Simulation summary

r²SCAN predicts that Ti5Cu3 (P4/mmm) has a phonon-limited resistivity at 300 K of 41.5 μΩ cm. r²SCAN predicts that Ga5Al2PAs6 (R3m) has a computed smallest direct gap of 1.364 eV. HSE06+D3(BJ) predicts that Hg3Bi2I2 (P-1) has a computed band gap of 0.00 eV. GGA-PBEsol predicts that CdInAsS (R3m) (constrained to the CdInPS lattice) has a lowest optical phonon at the zone centre (negative if imaginary) of 33.45 cm⁻¹. HSE predicts that SrPbCu2As2 (P-3m1) has a volume of 22.1 Å³ per atom. HSE gives Hg2Mg3ZnS4Se2 (Pm) a volume of 24.4 Å³ per atom. As measured, BaFCl (P4/nmm) has a density of 4.51 g/cm³ (tetragonal, 291 K) and a = 4.394, c = 7.225 Å (diffraction). GGA-PBEsol gives BaFCl (P4/nmm) a density of 4.711 g/cm³, a mean distance to the nearest neighbour of 2.806 Å, a lattice constant a of 4.344 Å, a lattice constant c of 7.165 Å and a mean distance from the Ba site to its 4 nearest neighbours of 2.623 Å. r2SCAN+SOC gives BaGa2Sn3 (P6/mmm) (remark: doubtful) a density of states within about 0.2 eV of the Fermi level of 0.425 states/eV per atom. Experiment gives unstrained Gd2O3 (Ia-3) a highest zone-centre phonon of 569 cm⁻¹ (powder, Raman). rigid-ion Morse (force field) gives hexagonal Gd2O3 (P-3m1) (-3.6% biaxial strain in the (10-10) plane, other dimensions held) (remark: without LO-TO splitting) a highest zone-center phonon of 541 cm⁻¹. GGA-PBEsol gives RuGeSi (P-62m) a formation energy of -0.03 eV per atom. HSE predicts that ZrAuAl2 (P4/mmm) (on the lattice of ZrAuGa2) has a density of states within about 0.2 eV of the Fermi level of 0.325 states/eV per atom and a mean Fermi velocity of 7.176 10⁵ m/s. rVV10 gives Y4Se3SCl4 (Fmm2) (remark: doubtful) a hole mass (harmonic mean over directions) of 0.753 m_e. GGA-PBEsol gives CoAl2 (P4/mmm) a volume of 14.6 Å³ per atom. r²SCAN predicts that MnPtCu2 (I4/mmm) (+1.5% [110] uniaxial strain) has a computed band gap of 0.00 eV. RS-DDH predicts that Ba3CaSe4 (P4/mmm) (-4.5% uniaxial strain along [110], other dimensions held) has a computed smallest direct gap of 2.957 eV. GGA-PBEsol predicts that Ti3Ga5 (Pmmm) has a volume of 15.2 Å³ per atom.